Calculated properties

| compound | symmetry | system | lab value | functional | remark | result |
|---|---|---|---|---|---|---|
| monoclinic Au4PO4Br | C2/m, no. 12 | - | - | DFT-PBE | doubtful: it includes the strain energy of another functional's geometry | E_f 0.26 eV per atom |
| thallium monoiodide | - | two-dimensional crystal | - | DFT-PBE | - | ionization potential 5.34 eV |
| WMoS4 | P-6m2 | - | - | LDA+SOC | - | conduction-band effective mass 0.52 mₑ |
| tetragonal HfNbO4 (hafnium niobium oxide) | P-4m2, no. 115 | ε_[001] = +2%, uniaxial | - | DFT-PBEsol | - | mean transverse normal strain -0.216 % |
| Sc2ZnSiO6 | P-6m2 | - | - | MACE-MPA-0 (machine-learned potential) | - | E_f -2.79 eV per atom |
| Ge2HfSiN4O2 | P1 | +2% uniaxial strain along [010] | - | PET-OMAD-S (machine-learned potential) | - | volume per atom 14.8 Å³ per atom |
| Ti7C3N4 | R3m | -1.5% biaxial strain in the (11-20) plane | - | DFT-PBEsol | - | volume per atom 9.3 Å³ per atom |
| orthorhombic Sr3Cr2InO8 (strontium chromium indium oxide) | Pmm2, no. 25 | - | - | PBE+U | - | volume per atom 13.3 Å³ per atom |
| In5GaSe6 (indium gallium selenide) | - | two-dimensional crystal, ε_biax = +2.4% in plane | - | DFT-PBE | - | conduction band minimum below the vacuum level 4.77 eV |
| trigonal CaMg2Sb2 (calcium magnesium antimonide) | P-3m1, no. 164 | ε_[11-20] = -1%, uniaxial | - | HSE06@PBE | - | calculated min. direct gap 2.055 eV |
| tetragonal La3Ti2N3O4 | I-4m2, no. 119 | ε_[001] = -1.5%, uniaxial | - | DFT-PBE | - | conduction-band effective mass 0.42 mₑ |
| orthorhombic ordered Hf0.5Ti0.5GeSi | F222, no. 22 | ε_biax = -0.8% in the (010) plane | - | CHGNet 0.3.0 (machine-learned potential) | - | strain energy 1.051 meV/atom; mean in-plane stress (negative in compression) -1.384 GPa |
| hexagonal intermetallic RbAu5 | P6/mmm, no. 191 | - | a = 5.762, c = 4.442 Å (diffraction) | DFT (r2SCAN) | - | D_calc 13.44 g/cm3; mean NN distance 2.895 Å; lattice parameter a 5.850 Å; ⟨d⟩ from the Rb site to its 18 NNs 3.579 Å |
| tetragonal intermetallic CuRhAl2 | P4/mmm, no. 123 | - | - | PET-OMat-S (machine-learned potential) | - | bulk elastic modulus 150 GPa |
| rhombohedral B2AsSb | R3m, no. 160 | - | - | DFT-PBE | - | volume per atom 16.5 Å³ per atom |
| rhombohedral ordered YSc0.5In0.5N2 | R-3m, no. 166 | - | - | DFT-PBE | - | lowest Γ-point phonon frequency excluding acoustic modes (imaginary reported as negative) 87.36 cm^-1; ε∞ (isotropic average) 9.632 |